Simulation summary

tetragonal PbTiO3 in P4mm, +3% uniaxial strain along [001]
functional: PBEsol
mean atomic volume: 12.9 Å^3/atom
measured: unstrained PbTiO3 (P4mm): volume = 12.63 Å³/atom (diffraction)

K5Cl4I in P4/mmm, No. 123
functional: PBE
mean atomic volume: 34.8 Å^3/atom

Pb4SSeTe2 in Pmm2
functional: GFN1-xTB (tight binding)
mean atomic volume: 27.3 Å^3/atom

GeSi3 in Cm, No. 8, uniaxial strain ∥ [001]: -2%
functional: PBE
mean atomic volume: 22.6 Å^3/atom